Computed values

Experimentally, MnTeO3 (Pnma) has a Curie-Weiss temperature of -130 K (orthorhombic high-pressure form, MnSeO3 type). With r2SCAN+U fit to orders, we obtain for manganese(II) tellurite (space group Pnma) (transition: Néel) a mean-field Néel temperature by the fit to orders of 65 K, a Curie-Weiss temperature by the fit to orders of -72 K, a magnon bandwidth by the fit to orders of 7 meV and a magnon speed by the fit to orders of 2.6 km/s.
Experimentally, K3Sb (P63/mmc) has a volume of 42.02 Å³/atom (diffraction). Calculations on tripotassium antimonide (space group P6$_3$/mmc) with r2SCAN+rVV10 yield a volume of 42.0 Å³/atom.
In experiments on BaF2 (Fm-3m), the band gap is 10.6 eV. Calculations on barium difluoride (space group P$\bar{6}$2m) with PBE yield a calculated band gap of 6.36 eV.
With r2SCAN, we obtain for LiEuMgF$_5$ (space group Amm2) a volume of 11.4 Å³/atom.
Calculations on WReIrB$_6$ (space group Cm) with r2SCAN yield a calculated band gap of 0.00 eV.
Calculations on Cs2PdI5Br (space group I4mm) with r2SCAN+rVV10 yield a volume of 38.8 Å³/atom.
With r2SCAN, we obtain for Cs$_4$CuO$_3$ (space group Cmcm) a formation energy of -0.98 eV/atom.
With r2SCAN, we obtain for Ca2Pd5Zn12 (space group Cm) a volume of 16.0 Å³/atom.
Calculations on Hf$_3$O$_4$F$_4$ (space group Cmmm) with r2SCAN yield a net magnetic moment of 0.00 μB/atom.
With r2SCAN, we obtain for LiYSe2 (space group P3m1) a volume of 25.3 Å³/atom.
Calculations on Hf$_4$CuBe$_2$ (space group Cmmm) with r2SCAN yield a density of 11.40 g/cm³, an energy above competing phases of 167 meV/atom, a cohesive energy of 5.26 eV/atom and a states at Fermi level of 0.84 per eV per atom.
Calculations on sulvanite-type copper tantalum selenide with r2SCAN yield an energy given off on taking up O2 of 5.74 eV per molecule and a mass that the first step takes up as O2 of 5.8 %.